{"formula": "monoclinic Ag2CrGaO4", "sg": "C2/m", "xc": "r²SCAN0", "max. atomic spin moment ms [Bohr magnetons]": 2.891}
{"formula": "Na2MnF6", "sg": "C2/m", "case": "on the lattice of Ag2MnF6", "xc": "vdW-DF-C09", "max. atomic spin moment ms [Bohr magnetons]": 2.659}
{"formula": "rhombohedral Mn6Te5S", "sg": "R3", "case": "uniaxial strain ε = -0.8% along [11-20]", "xc": "DFT (r2SCAN)", "max. atomic spin moment ms [Bohr magnetons]": 4.388, "energy difference ΔE with respect to the unstrained lattice [meV per atom]": 0.335, "uniaxial stress σ (positive in tension) [GPa]": -0.570}
{"formula": "alpha-manganese sulfate", "case": "strained +3% in shear between [010] and [100]", "xc": "LDA+U", "max. atomic spin moment ms [Bohr magnetons]": 4.645, "observed": "unstrained MnSO4 (Cmcm): ordered moment 4.8 μB (for Mn, 4.2 K, neutron powder diffraction)"}
{"formula": "monoclinic BaVAs2O8", "sg": "C2/m", "case": "at a pressure of 5 GPa", "xc": "hybrid DFT (HSE06)", "max. atomic spin moment ms [Bohr magnetons]": 0.980}
{"formula": "PbVO3", "sg": "P21/m", "xc": "BEEF-vdW", "max. atomic spin moment ms [Bohr magnetons]": 1.000}
{"formula": "monoclinic KVS2O8", "sg": "C2/m", "xc": "SCAN", "max. atomic spin moment ms [Bohr magnetons]": 1.838}
{"formula": "monoclinic RbH3Cu2S2O10", "sg": "C2/m", "xc": "PBEsol+SOC", "remark": "not the ground state", "max. atomic spin moment ms [Bohr magnetons]": 0.633, "largest orbital moment magnitude on any atom [Bohr magnetons]": 0.073}
{"formula": "C4H14F2CoN2O6", "sg": "P21/c", "xc": "HISS", "max. atomic spin moment ms [Bohr magnetons]": 2.754}
{"formula": "monoclinic NiVO4", "sg": "P2/c", "case": "at a pressure of 4.5 GPa", "xc": "hybrid DFT (HSE06)", "max. atomic spin moment ms [Bohr magnetons]": 0.916}
{"formula": "VTaO4", "sg": "P2/c", "xc": "HISS", "max. atomic spin moment ms [Bohr magnetons]": 1.680}
{"formula": "orthorhombic Co2PtMn", "sg": "Pmmm", "xc": "DFT (LDA)", "remark": "not the ground state; doubtful: the cells may be in different spin or electronic states, so their differences needn't come from the stated change", "max. atomic spin moment ms [Bohr magnetons]": 0.653, "MAE per atom (> 0 for easy axis) [meV per atom]": -0.171, "uniaxial magnetocrystalline anisotropy constant Ku (positive for easy axis) [MJ/m³]": -2.466, "orbital moment of the most magnetic element [Bohr magnetons]": 0.013}
{"formula": "monoclinic SO4", "sg": "C2/c", "xc": "HSE06+D3(BJ)", "max. atomic spin moment ms [Bohr magnetons]": 0.463}
{"formula": "Ba2Fe2O5", "sg": "P4/mmm", "case": "spins up-up-down-down", "xc": "PBEsol+U", "max. atomic spin moment ms [Bohr magnetons]": 3.695, "observed": "BaFeO2.5 (monoclinic vacancy-ordered perovskite, P21/c): ordered moment 4.2 μB (for Fe, 300 K, neutron powder diffraction)"}
{"formula": "trigonal Na3CrBr6", "sg": "P-31c", "case": "lattice parameters set to Na3CrCl6 values", "xc": "r²SCAN+rVV10", "max. atomic spin moment ms [Bohr magnetons]": 2.814}
{"formula": "tetragonal NpOSe", "sg": "P4/nmm", "xc": "PBEsol+SOC", "max. atomic spin moment ms [Bohr magnetons]": 2.800, "largest orbital moment magnitude on any atom [Bohr magnetons]": 2.419}
{"formula": "orthorhombic Mn2HfWO8", "sg": "Cmmm", "xc": "PBEsol+SOC", "max. atomic spin moment ms [Bohr magnetons]": 3.569, "largest orbital moment magnitude on any atom [Bohr magnetons]": 0.036}
{"formula": "triclinic RbCrSnSe4", "sg": "P1", "case": "P1-type order, 56% pairs of dissimilar atoms", "xc": "DFT-PBEsol", "max. atomic spin moment ms [Bohr magnetons]": 2.720, "ΔE vs. Pm order [meV per atom]": -4.696}
{"formula": "cubic Sc3TiO", "sg": "Pm-3m", "case": "lattice parameters set to Sc3SnO values", "xc": "DFT (LDA)", "remark": "doubtful: differences from other cells or methods may come from unequal k-meshes, smearings or other settings", "max. atomic spin moment ms [Bohr magnetons]": 0.000}
{"formula": "tetragonal KNaMnH6", "sg": "P42/mmc", "xc": "hybrid DFT (HSE06)", "max. atomic spin moment ms [Bohr magnetons]": 3.231}
{"formula": "trigonal SrRuTeO6", "sg": "P312", "case": "under biaxial strain of -0.75% in the (0001) plane", "xc": "DFT (LDA)", "max. atomic spin moment ms [Bohr magnetons]": 1.398}
{"formula": "monoclinic MnS6F2", "sg": "C2/m", "case": "under biaxial strain of -3.6% in the (010) plane", "xc": "MS2", "max. atomic spin moment ms [Bohr magnetons]": 4.403}
{"formula": "trigonal HfVBr6", "sg": "P-31m", "case": "FM configuration", "xc": "DFT (LDA)", "max. atomic spin moment ms [Bohr magnetons]": 2.172}
{"formula": "monoclinic Cu2MnSiSSe3", "sg": "Cm", "xc": "hybrid DFT (HSE06)", "max. atomic spin moment ms [Bohr magnetons]": 4.472}
{"formula": "trigonal plutonium(III) oxysulfide", "sg": "P-3m1", "case": "uniaxial strain ε = +1.6% along [0001]", "xc": "PBEsol+U+SOC", "max. atomic spin moment ms [Bohr magnetons]": 4.708, "largest orbital moment magnitude on any atom [Bohr magnetons]": 3.519}
{"formula": "cubic BaSrPbRuO6", "sg": "F-43m", "xc": "HSE12s", "remark": "not the ground state", "max. atomic spin moment ms [Bohr magnetons]": 2.438}
{"formula": "tetragonal U2RuGa8", "sg": "P4/mmm", "case": "+2.4% strain along the [001] axis, no transverse cell relaxation", "xc": "DFT (r2SCAN)", "remark": "not the ground state; doubtful", "max. atomic spin moment ms [Bohr magnetons]": 2.329, "energy difference ΔE with respect to the unstrained lattice [meV per atom]": 5.126, "uniaxial stress σ (positive in tension) [GPa]": 3.871}
{"formula": "tetragonal BaCrS2", "sg": "P4/nmm", "case": "AFM ↑↑↓↓", "xc": "mBEEF", "max. atomic spin moment ms [Bohr magnetons]": 3.607, "energy relative to the ferromagnetically initialized state [meV per Cr atom]": 41.18}
{"formula": "CsKUBr6", "sg": "F-43m", "case": "+1% biaxial strain in the (111) plane", "xc": "DFT-PBEsol", "max. atomic spin moment ms [Bohr magnetons]": 2.083, "energy difference ΔE with respect to the unstrained lattice [meV per atom]": 0.409, "⟨σ∥⟩ (tension positive) [GPa]": 0.212}
{"formula": "monoclinic NaLiCoS2", "sg": "Cm", "xc": "DFT (LDA)", "max. atomic spin moment ms [Bohr magnetons]": 1.877}
{"formula": "orthorhombic BaEr2CoO5", "sg": "Immm", "xc": "hybrid DFT (HSE06)", "max. atomic spin moment ms [Bohr magnetons]": 2.973}
{"formula": "tetragonal Rh8Co", "sg": "I4/mmm", "case": "at a pressure of 4 GPa", "xc": "DFT (r2SCAN)", "remark": "doubtful: two programs disagree under PBEsol", "max. atomic spin moment ms [Bohr magnetons]": 2.061}